{"compound": "As5GaIn5P", "space_group": "P3m1", "method": "HSE03", "calculated smallest valence-to-conduction band gap at the same k-point [eV]": 0.309}
{"compound": "Cu2HIO", "space_group": "Pnma", "system": "at a pressure of 4 GPa", "method": "HSE06", "calculated smallest valence-to-conduction band gap at the same k-point [eV]": 2.627}
{"compound": "Ge2N2O", "space_group": "Cmc21", "method": "PBEsol", "calculated smallest valence-to-conduction band gap at the same k-point [eV]": 2.930}
{"compound": "HfZrO4", "space_group": "Pmmn", "system": "at 8 GPa", "method": "HSE06@PBE", "calculated smallest valence-to-conduction band gap at the same k-point [eV]": 6.320}
{"compound": "cubic perovskite barium zirconium oxide", "method": "GW (G0W0@PBE)", "calculated smallest valence-to-conduction band gap at the same k-point [eV]": 4.928, "lab value": "smallest direct gap = 5.3 eV (cubic perovskite, Γ-Γ)"}
{"compound": "Mg5Se7Zn2", "space_group": "Immm", "method": "HSE06", "calculated smallest valence-to-conduction band gap at the same k-point [eV]": 1.480}
{"compound": "AlCu2O4Sc", "space_group": "P-3m1", "method": "mBJ", "calculated smallest valence-to-conduction band gap at the same k-point [eV]": 2.389}
{"compound": "PSN (Pb2ScNbO6)", "space_group": "Amm2", "method": "PBEsol", "calculated smallest valence-to-conduction band gap at the same k-point [eV]": 2.661, "lab value": "Pb2ScNbO6 (alloy, Pm-3m): band gap = 3.2 eV (optical absorption edge)"}
{"compound": "GaS4V", "space_group": "Cmcm", "system": "(001) biaxial strain, ε = -0.8%", "method": "PBEsol", "calculated smallest valence-to-conduction band gap at the same k-point [eV]": 0.429}
{"compound": "BN", "space_group": "P-6m2", "system": "started as P-6m2", "method": "r2SCAN+rVV10", "calculated smallest valence-to-conduction band gap at the same k-point [eV]": 5.118, "lab value": "BN (hexagonal (layered), P63/mmc): smallest direct gap = 6.42 eV (film, 300 K, photocurrent excitation spectroscopy)"}
{"compound": "BeCdP4Si2", "space_group": "I-4", "system": "at a pressure of 4 GPa", "method": "LAK", "calculated smallest valence-to-conduction band gap at the same k-point [eV]": 1.906}
{"compound": "half-Heusler AuScSn", "space_group": "F-43m", "system": "[001] axis strained uniaxially by +1.5%", "method": "PBE", "remark": "doubtful: the gap is so narrow that the bands may be crossed or inverted", "calculated smallest valence-to-conduction band gap at the same k-point [eV]": 1.212}
{"compound": "LaPtSb", "space_group": "F-43m", "system": "same cell size and shape as HoPtSb", "method": "PBEsol", "calculated smallest valence-to-conduction band gap at the same k-point [eV]": 0.977}
{"compound": "CsHf2LuO6", "space_group": "Amm2", "system": "at a pressure of 1.5 GPa", "method": "PBEsol", "calculated smallest valence-to-conduction band gap at the same k-point [eV]": 4.420}
{"compound": "O3SbTl3", "space_group": "R3m", "method": "HSE06", "calculated smallest valence-to-conduction band gap at the same k-point [eV]": 2.244}
{"compound": "O8Si3Zr", "space_group": "R3m", "system": "at a pressure of 1.5 GPa", "method": "HSE06@PBE", "calculated smallest valence-to-conduction band gap at the same k-point [eV]": 6.130}